[r²SCAN] orthorhombic Al3B (Cmcm): net magnetization = 0.0 μB per atom
[r2SCAN+rVV10] K2CaCdSb2 (Pmc21): G = 17 GPa, Young's modulus = 43 GPa
[r²SCAN] cubic Co2MnAl (Fm-3m): mass per unit volume = 7.31 g/cc, energy relative to competing phases = 8 meV per atom, atomisation energy per atom = 4.42 eV atom⁻¹, D(EF) = 0.41 per eV per atom
[r²SCAN] monoclinic SrInO2(NO2) (P21/m): net magnetization = 0.0 μB per atom
[r2SCAN+U] orthorhombic BaLaMnF7 (Pna21): ΔHf = -3.9 eV atom⁻¹
[QSGW] trigonal Cd2SeI2 (P-3m1): calculated band-gap energy = 2.5 eV
[SCAN] rutile MgF2: calculated smallest direct band-gap energy Eg,dir = 8.06 eV; vs expt.: band gap 12.4 eV (reflectance)
[r²SCAN] SrGePN3 (I-4): ΔHf = -0.7 eV atom⁻¹
[r2SCAN+rVV10] orthorhombic CoInIrS4 (Imma): ΔHf = -0.6 eV atom⁻¹
[r2SCAN+U+rVV10] rhombohedral MnBr2 (R-3): G = 11 GPa, Young's modulus = 28 GPa
[r²SCAN] tetragonal Co2Pd5AlS2 (I4/mmm): mass per unit volume = 8.75 g/cc, energy relative to competing phases = 117 meV per atom, atomisation energy per atom = 4.31 eV atom⁻¹, D(EF) = 0.36 per eV per atom
[r²SCAN] orthorhombic Mn(N2H4)(SO4) (Pccn): bulk elastic modulus = 38 GPa
[PBEsol] tetragonal BaNiN (P42/mmc): average volume per atom = 18 Å³ per atom; vs expt.: BaNiN (Pnma): volume 19.89 Å³/atom (diffraction)
[r²SCAN] Ga8C (C2): calculated band-gap energy = 0.0 eV
[r²SCAN] cubic CaNi4O8 (F-43m), spin-restricted: ΔHf = -1.2 eV atom⁻¹
[r2SCAN+rVV10] (101)-oriented monoclinic SrCaAg2Bi2 surface (P21/m): IP = 3.4 eV